Calculated properties

cubic ScBiBa2O6(100) in Fm-3m, terminated by BiScO4 over Ba2O2, from the bulk band edges | hybrid DFT (HSE06) | ionization energy 6.47 eV
SrLuCuS3 in Cmcm, La on Sr's site | r2SCAN with HSE06 band edges | charge-state transition level (+1/0) referenced to the VBM 2.23 eV | charge-state transition level (+1/0) under the CBM 0.04 eV
rhombohedral PtNiSr3O6(10-11) in R-3c, terminated by O over SrNi, from the bulk band edges | hybrid DFT (HSE06) | ionization energy 4.95 eV
orthorhombic RhSr2O3(101) in Immm, terminated by Sr over O | DFT (r2SCAN) | surface energy γ 1.19 J m⁻²
Ba2TeSe2 in I4/mmm, I on Se's site | DD-RSH-CAM (remark: further charges may be stable) | charge-state transition level (+1/−1) referenced to the VBM 1.59 eV | charge-state transition level (+1/−1) under the CBM 0.67 eV
hexagonal ordered Ba0.5Sr0.5As(10-10) in P-62m, terminated by Ba over 2 As | r2SCAN+rVV10 | position of filled surface states above the valence band edge 0.43 eV | azimuthally averaged tensile surface stress -0.1 N/m
hexagonal BeLiKF4(10-10) in P63, terminated by F over 2 K, from the bulk band edges | DFT (r2SCAN) | ionization energy 7.98 eV
m-ZrO2, Y_Zr-F_i associate | hybrid DFT (HSE06) (remark: Y_Zr–F_i(0) can rearrange into a lower defect; the host may rearrange around Y_Zr–F_i(0); Y_Zr–F_i can rearrange into a lower defect; the host may rearrange around Y_Zr(+1); F_i(+1) can rearrange into a lower defect; F_i can rearrange into a lower defect) | complex binding energy (energy released on pairing) for Fermi level at the host's own trapped hole's level 1.64 eV
rhombohedral Bi2GeTe4 in R-3m | r2SCAN+rVV10 | cell volume per atom 32.5 Å³ per atom; vs experiment: volume = 29.61 Å³/atom (diffraction)
orthorhombic In4Rh2Sc5(110) in Pbam, terminated by Rh over Sc | DFT (r2SCAN) | electron work function 3.75 eV
Nb5Si3 in P63/mcm, dilute Ni solute | DFT (r2SCAN) (remark: it replaces Si; with a chemical potential of -1.37 eV for the replaced atom) | solution energy relative to the elemental solute 0.13 eV
bulk 2H-WS2, interstitial hydrogen (H_i) diffusion, +1 charge state | CCSD(T) embedded in RPA+ (remark: The program warned of gap_may_close; The region's orbitals weren't clearly set apart from the rest in both structures, so the two regions may not be alike; The program warned of embedding_orbital_count_uncertain and gap_may_close; this method missed its lab check) | activation energy for migration in the (0 0 1) plane 0.33 eV
monoclinic W2LaRbO8 in C2/m, v_O, crystallographic site 4i, (x, y, z) = (0.49, 0, 0.65) | DD-RSH-CAM (remark: further charges may be stable) | charge-state transition level (+2/+1) referenced to the VBM 4.04 eV | charge-state transition level (+2/+1) under the CBM 2.66 eV | charge-state transition level (+1/0) referenced to the VBM 4.41 eV | charge-state transition level (+1/0) under the CBM 2.29 eV | charge-state transition level (0/−2) referenced to the VBM 5.71 eV | charge-state transition level (0/−2) under the CBM 0.99 eV
Heusler AlHfCu2(100), terminated by half a plane of Cu over HfAl | DFT (r2SCAN) | azimuthally averaged tensile surface stress 2.2 N/m
rhombohedral TmRbO2 in R-3m, N_O, at the chemical potential limit most favorable to the defect | r2SCAN with HSE06 band edges | formation energy for EF in the middle of the band gap 2.32 eV
cubic Hg4Ni(100) in Im-3m, terminated by half a plane of Hg over Ni | DFT (r2SCAN) | electron work function 3.97 eV
orthorhombic NiMg2O3(101) in Immm, terminated by MgO over NiO | r2SCAN+U | out-of-plane displacement of outer oxygen atoms (positive away from the slab centre) 0.01 Å | out-of-plane displacement of outer magnesium atoms (positive away from the slab centre) -0.08 Å
Sm3MnGaS7 in P63, (11-20) surface, ending in Sm over SmS2, from the bulk band edges | hybrid DFT (HSE06) (remark: 4f levels left out) | E_vac − E_CBM 1.81 eV
monoclinic ordered Hf0.5Zr0.5O2 in Pc, Sr_Hf-Sr_Hf associate, alloy with ordered site occupancy | hybrid DFT (HSE06) (remark: the host may rearrange around Sr_Hf–Sr_Hf(0)) | spin magnetic moment in the 0 charge state 0 Bohr magnetons
tetragonal Ga2Ca3O6(101) in I4/mmm, terminated by GaO over O, from the bulk band edges | hybrid DFT (HSE06) | E_vac − E_CBM 2.49 eV
orthorhombic NbMg2LaN4 in Pmn21, v_Nb | r2SCAN with HSE06 band edges (remark: further charges may be stable) | unpaired-electron count n_unp at a net charge of +3 0.00 | unpaired-electron count n_unp at a net charge of +1 0.00 | unpaired-electron count n_unp at a net charge of -1 2 | unpaired-electron count n_unp at a net charge of -5 0.00
scheelite-type WBaO4(110), terminated by O over O | DFT (r2SCAN) | theoretical Eg,surf 4.67 eV
AlN, B_Al-B_Al associate | DFT (r2SCAN) | charge-state transition level (+1/0) referenced to the VBM 0.82 eV
3C-SiC in F-43m, Cu_Si | hybrid DFT (HSE06) | ZPL position for hole capture by a center of charge -1 1.42 eV | reorganization energy for hole capture by the q = -1 defect 0.26 eV | average vibrational quantum for hole capture by a center of charge -1 76 meV | lower limit of the Huang-Rhys parameter for hole capture at q = -1 3.4 | classical barrier height Eb for nonradiative h⁺ capture at q = -1 1.29 eV | peak photon energy emitted if hole capture by the -1 charge state is radiative 1.16 eV
Sr2NbN3 in C2/c, (001) surface, ending in N over Sr, from the bulk band edges | DFT (r2SCAN) | ionization energy 4.40 eV
hexagonal AlCr2TiC2 in P63/mmc | DFT (r2SCAN) | magnetization M 0.00 μB per atom
monoclinic YP5O14 in C2/c, S_O, 8f lattice site located at 0.08, 0.07, 0.09 | hybrid DFT (HSE06) | charge-state transition level (+2/+1) referenced to the VBM 1.42 eV | charge-state transition level (+2/+1) under the CBM 6.07 eV | charge-state transition level (+1/0) referenced to the VBM 1.66 eV | charge-state transition level (+1/0) under the CBM 5.84 eV
hexagonal Al3ScC3 in P63/mmc, Co_Sc | r2SCAN with HSE06 band edges (remark: further charges may be stable) | ZPL energy for electron capture by the -1 charge state 0.41 eV | lattice relaxation energy for electron capture by the -1 charge state 0.40 eV | avg. phonon energy (e⁻ capture at q = -1) 61 meV | classical NMP barrier (e⁻ capture, initial charge state -1) 0.00 eV
orthorhombic NbBiO4(010) in Pnna, terminated by half a plane of Bi over O, from the bulk band edges | hybrid DFT (HSE06) | ionization energy 5.91 eV
trigonal BiI3 in P-31m, v_I, in equilibrium with the competing phases the host would decompose into | r2SCAN+rVV10 with HSE06 band edges (remark: further charges may be stable) | energy of formation for net charge +1 with the electron chemical potential at the VBM -0.44 eV | energy of formation for net charge 0 with the electron chemical potential at the VBM 1.21 eV | energy of formation for net charge -1 with the electron chemical potential at the VBM 2.82 eV
L12 Pt3Sc(100) in Pm-3m, terminated by half a plane of Pt over ScPt | DFT (r2SCAN) | surface energy γ 2.31 J m⁻²
monoclinic ScYRb2Te4 in P2/m, v_Te, crystallographic site 2n, (x, y, z) = (0.28, 0.5, 0.31) | r2SCAN+rVV10 with HSE06 band edges (remark: further charges may be stable) | ZPL position for hole capture by a center of charge +1 0.99 eV | reorganization energy for hole capture by the q = +1 defect 0.29 eV | average vibrational quantum for hole capture by a center of charge +1 17 meV | lower limit of the Huang-Rhys parameter for hole capture at q = +1 16.8 | classical barrier height Eb for nonradiative h⁺ capture at q = +1 0.42 eV | peak photon energy emitted if hole capture by the +1 charge state is radiative 0.70 eV